With DFT-PBEsol, we obtain for the Fe-Co-Pt-Ni compound Fe<sub>2</sub>Co<sub>3</sub>PtNi<sub>6</sub> (Pm) (+2% isotropic strain within the (010) plane) a density of states N(E) averaged over approximately E<sub>F</sub> ± 0.4 eV of 1.086 states/eV per atom, a spin polarization P close to the Fermi level of -53.19 %, a maximum spin magnetic moment on a single atom of 2.758 Bohr magnetons, a ΔE vs. the undeformed cell of 6.345 meV/atom and an average in-plane normal stress (+ tensile, − compressive) of 4.362 GPa.
Calculations on ZrHf<sub>3</sub>O<sub>8</sub> (zirconium hafnium oxide) (P2/m) with DFT-PBEsol yield an orientationally averaged effective hole mass (harmonic average) of 1.997 m_0.
When Si0.5Ge0.5 (diamond-type random alloy, Fd-3m) is measured, the highest zone-centre phonon is 490 cm⁻¹ (film, 300 K, Raman scattering). With DFT-r2SCAN, we obtain for SiGe (Fm-3m) (remark: without LO-TO splitting) an ω<sub>max</sub>(Γ) of 185 cm⁻¹.
Calculations on RuCoIrSi<sub>6</sub> (ruthenium cobalt iridium silicide) (I4mm) with DFT-PBE yield a cell volume per atom of 14.5 Å^3/atom.